- elemental rhodium (Rh) (Fm-3m, cubic), (110) surface plane: r2SCAN work function Φ 4.49 eV [observed: work function 4.8 eV ((110) face)]
- NaAlGeSe4 (I222, orthorhombic): HSE06 calculated direct gap E_g^dir 2.37 eV, calculated SOC-corrected band gap 2.37 eV
- ZrW4Cu (P4/nmm), (001) surface, slab: large: RPBE DFT (RPBE) adsorption energy for H* -0.62 eV, DFT (RPBE) adsorption energy for N* -3.14 eV, hydrogen adsorption energy minus nitrogen adsorption energy calculated with the RPBE functional 2.52 eV
- Bi2Te3O12 (C2/c), element: O: r2SCAN surface V_O formation energy -0.01 eV
- Fe2Co3Al (P-3m1, trigonal), pair: Al Fe: a learned potential minimum MLIP antisite pair formation energy (cells relaxed with the MLIP, not with DFT) 0.15 eV, lowest alternative site-ordering energy with the crystal as zero, by MLIP on cells optimised with the MLIP and not DFT (smallest cells, or any cell when clearly below zero) -7 meV/atom
- CsSc2ThTe2 (P4/mmm), (001) surface: r2SCAN work function Φ 2.03 eV
- Mo2O4(AsO4)F (P-421m), (001) surface: HSE06, as a correction to r2SCAN+rVV10 ionization energy (HSE06) 10.21 eV, hybrid-functional (HSE06) electron affinity at the most stable facet 6.08 eV
- Si39C41 (Cm, monoclinic): HSE06 theoretical density 3.25 g/cm³, formation energy ΔE_cp relative to the most competing phases 41 meV/atom
- Cu3Ge2Ta2O12 (Pn-3, cubic): r2SCAN+U (remark: the magnetic order is undecided) maximum local magnetic moment 0.70 Bohr magnetons, magnetic polarization J 0.00 T, min(E_non-FM) − E_FM 0.0 meV per magnetic atom
- LiBiS2 (R-3m, rhombohedral): r2SCAN+rVV10 total magnetic moment per atom 0.00 μB/atom
- ordered ZnSn0.5Si0.5N2 (Pc, monoclinic): HSE06 calculated E_g 2.89 eV
- Rh2Ge3Te3 (Pca21, orthorhombic): HSE06 calculated E_g 0.60 eV
- Sr3Mg2As2Te2 (R-3m), neutral Te vacancy: r2SCAN+rVV10 change in net magnetic moment per vacancy 0.00 Bohr magnetons
- CaLaAlGeO6 (R3, rhombohedral): r2SCAN heat of formation -3.05 eV atom⁻¹
- Ti5Si2N8 (P-3m1, trigonal), (0001) surface plane, slab: large: BEEF-vdW, on RPBE's structures Cl adsorption energy (BEEF-vdW) -0.09 eV, BEEF-vdW-computed energy of adsorption for OH -0.13 eV, ΔΔE_ads(Cl − OH) from DFT with BEEF-vdW 0.03 eV
- ordered MgTe0.2Se0.6S0.2 (Cm, monoclinic), (010) surface plane: r2SCAN+rVV10 surface energy σ 0.89 J/m²
- Zn2PCl (Pna21, orthorhombic), zinc-site lithium (LiZn): the study of a defect (r2SCAN, against HSE06's band edges) dopant E_form (mid-gap Fermi level) 1.33 eV
- CaHgMo2O8 (I-4, tetragonal): r2SCAN mean atomic volume 13.0 Å³ per atom
- ordered Ba0.5Sr0.5CN2 (P4/nbm, tetragonal): r2SCAN bulk modulus B 68 GPa
- GdIn7Se20 (P21), (20-1) surface: r2SCAN+rVV10 surface energy σ 0.14 J/m²
- Ta6SnTe (Cmcm, orthorhombic): r2SCAN theoretical density 13.02 g/cm³, formation energy ΔE_cp relative to the most competing phases 143 meV/atom, cohesive energy (E_coh) 6.68 eV atom⁻¹, density of states at the Fermi level 0.79 per eV per atom
- Zr24Ti8InPb18C16As (P3m1, trigonal): r2SCAN theoretical density 8.70 g/cm³, formation energy ΔE_cp relative to the most competing phases 66 meV/atom, cohesive energy (E_coh) 5.86 eV atom⁻¹, density of states at the Fermi level 0.46 per eV per atom
- ordered Cs2NiTe2.5S0.5 (C2, monoclinic): r2SCAN+rVV10 heat of formation -0.77 eV atom⁻¹
- MoSi2O7 (Cc, monoclinic): r2SCAN mean atomic volume 14.7 Å³ per atom